First-principles data

When SnSi<sub>4</sub>C in P3m1, No. 156 (+0.8% (0001) biaxial strain) is calculated with r2SCAN, the (0001) out-of-plane strain is -0.310 %. We ran revPBE on NaCl-type GaP (remark: doubtful: it includes the strain energy of another functional's geometry) and found that its total energy per atom referenced to the zinc-blende (B3) structure is 433.2 meV/atom. We ran HSE06@PBE on ordered LiTa<sub>0.5</sub>Nb<sub>0.5</sub>O<sub>3</sub> in R3, No. 146 (-1.5% (0001) biaxial strain) and found that its theoretical lowest direct bandgap is 6.024 eV. When Zr<sub>5</sub>Al<sub>2</sub>C<sub>3</sub> in R-3m, No. 166 is calculated with PET-OMAD-S (machine-learned potential), the elastic tensor component C<sub>44</sub> is 83.53 GPa, the VRH Poisson's ratio is 0.225, the polycrystalline P-wave velocity is 6.465 km/s, the polycrystalline shear wave velocity is 3.851 km/s and the elastic-constant Debye temperature T<sub>D</sub> is 502.3 K. We ran r2SCAN on W3NbGeSi7 in Cm and found that its ρ is 9.096 g/cm^3, its average distance from each atom to its closest neighbor is 2.616 Å, its a-axis length is 8.564 Å, its b lattice parameter is 3.235 Å, its c is 12.59 Å and its β angle of the conventional unit cell is 106.9 deg. When HfSnO4 in R-3m is calculated with HSE06@PBE, the theoretical bandgap is 3.84 eV. When GeO2 (P42/mnm) at ambient pressure is measured, the static permittivity is 14.5 (single crystal, in the basal plane, infrared reflectance). When rutile GeO2 in P42/mnm (at 15 GPa) is calculated with PBEsol, the ε<sub>s</sub> is 12.2. When Mg3S2Se in I-4m2 is calculated with PET-MAD-S 1.6 (machine-learned potential), the G<sub>H</sub> is 19.63 GPa, the Young's modulus (Voigt–Reuss–Hill average) is 52.54 GPa, the elastic tensor component C<sub>11</sub> is 87.15 GPa, the elastic tensor component C<sub>12</sub> is 28.43 GPa, the elastic tensor component C<sub>13</sub> is 46.85 GPa and the elastic tensor component C<sub>33</sub> is 67.97 GPa.